DFT results

Formula & Space group & Functional & Volume [Å³ per atom] & measured \\
\hline
In-Sn compound InSn & I4$_1$md, tetragonal & DFT-PBEsol & 27 & - \\
aluminum orthovanadate (AlVO$_4$) & P$\bar{1}$, triclinic & DFT (r2SCAN) & 9 & - \\
Cd$_4$Sb$_3$As & P2$_1$, monoclinic & r2SCAN+rVV10 & 27 & - \\
dysprosium bismuth oxide Dy$_6$BiO$_{12}$ & R$\bar{3}$, rhombohedral & DFT (r2SCAN) & 14 & - \\
foordite (tin niobate) & - & DFT (r2SCAN) & 13 & volume 12.87 Å³/atom (diffraction) \\
Dy6ReO12 & P21/c & DFT (r2SCAN) & 14 & - \\
Rh$_6$VO$_4$(PO$_4$)$_5$ & Amm2, orthorhombic & DFT (r2SCAN) & 11 & - \\
lithium technetium oxide LiTcO$_2$ & R$\bar{3}$m, rhombohedral & SCAN & 9 & - \\
MgPo & R-3m & DFT (r2SCAN) & 29 & - \\
LuBi3O6 & P2/c & DFT (r2SCAN) & 17 & - \\
cesium zirconium telluride Cs$_2$ZrTe$_3$ & Cmcm, orthorhombic & DFT (r2SCAN) & 46 & - \\
Be2SiO4 & Pnma & DFT (r2SCAN) & 9 & Be2SiO4 (R-3): volume 8.75 Å³/atom (298 K, diffraction) \\
GaGeSe & P-3m1 & r2SCAN+D4 & 24 & - \\
MgAl$_2$SiAs$_4$ & I$\bar{4}$, tetragonal & hybrid DFT (HSE06) & 23 & - \\
lutetium monosulfide (LuS) & P$\bar{6}$m2, hexagonal & DFT (r2SCAN) & 20 & LuS (Fm-3m): volume 19.12 Å³/atom (diffraction) \\
LiBiSiS$_4$ & P4/nnc, tetragonal & DFT (r2SCAN) & 23 & - \\
KNb$_3$O$_6$(SeO$_3$)$_2$ & R32, rhombohedral & r2SCANh & 15 & - \\
β-MnTe$_2$O$_5$ & - & r2SCAN+U & 16 & volume 15.40 Å³/atom (diffraction) \\
germanium(II) bromide (GeBr$_2$) & P4$_2$/mnm, tetragonal & hybrid DFT (HSE06) & 31 & GeBr2 (P21/c): volume 30.49 Å³/atom (diffraction) \\
gallium aluminum sulfide Ga$_2$Al$_4$S$_9$ & Cmc2$_1$, orthorhombic & DFT (r2SCAN) & 28 & - \\
Ta-Ga compound Ta$_3$Ga & Pm$\bar{3}$n, cubic & DFT (r2SCAN) & 17 & - \\
Ba-Sr-Ca compound BaSr$_4$Ca & P$\bar{3}$m1, trigonal & DFT (r2SCAN) & 55 & - \\
lutetium zirconium nitride Lu$_2$ZrN$_3$ & P$\bar{3}$m1, trigonal & DFT (r2SCAN) & 13 & - \\
Ti5V2O13 & P-1 & r2SCAN+U & 10 & - \\